Simulation summary

Task: estimate the rVV10 result for a (0001) slab of Mo₂Nb (P3̄m1) (film thickness 5.6 Å).
Answer: computed energy gap 0.00 eV

Task: estimate the PBE0@PBE result for a (010) slab of Al₂GeSiO₇ (Cm) (film thickness 7.8 Å).
Answer: computed energy gap 5.55 eV

Task: estimate the GLLB-SC result for a (110) slab of GaB₂As₃ (Cmc2₁) (film thickness 5.4 Å).
Answer: computed energy gap 1.25 eV

Task: estimate the mBJ result for thortveitite-type indium digermanate.
Answer: computed energy gap 3.97 eV
When In2Ge2O7 (C2/m) is measured, the band gap is 4.43 eV.

Task: estimate the r2SCAN result for a (112̄0) slab of CdGePAs (R3m) (film thickness 4.1 Å).
Answer: computed energy gap 1.26 eV

Task: estimate the HSE06 result for a two-dimensional crystal of ZrHfSe₄ (C2/m) (4-layer slab).
Answer: computed energy gap 0.89 eV

Q: What does WC give for a (010) slab of Pd₂CoTi₃Ge₃ (Amm2) (film thickness 17.2 Å)?
A: The computed energy gap is 0.00 eV.

Task: estimate the HSE06@PBE result for a sheet of SbPO4 (P21/m) (2 layers).
Answer: computed energy gap 5.48 eV

Task: estimate the HSE06@PBE result for zinc-blende ZnSe.
Answer: computed energy gap 2.12 eV
In experiments on it, the band gap is 2.6 eV (cubic).

Task: estimate the HSE06 result for a (112̄0) slab of In₂NP (P3m1) (film thickness 5.8 Å).
Answer: computed energy gap 1.28 eV

Task: estimate the HSE06 result for a two-dimensional crystal of SnGeO₄.
Answer: computed energy gap 4.59 eV

Q: What does r²SCAN+rVV10 give for ZnMgI₄ (P2/m)?
A: The computed energy gap is 2.41 eV.

Task: estimate the HSE06@PBE result for AuTeI (P2₁/c).
Answer: computed energy gap 1.59 eV
In the lab, it shows an optical gap of 0.9 eV (approximate value, spectral reflectance).

Task: estimate the PBE result for MoPt2 (Immm).
Answer: computed energy gap 0.00 eV

Q: What does HSE06@PBE give for a (010) slab of Au₂RbCsSe₂ (Amm2) (film thickness 14.3 Å)?
A: The computed energy gap is 2.48 eV.

Task: estimate the PBE+D3 result for a (112̄0) slab of Ga₅P₄As (R3m) (film thickness 3.9 Å).
Answer: computed energy gap 1.82 eV
As measured, bulk Ga5P4As (alloy, F-43m) has a band gap of 2.2 eV (300 K).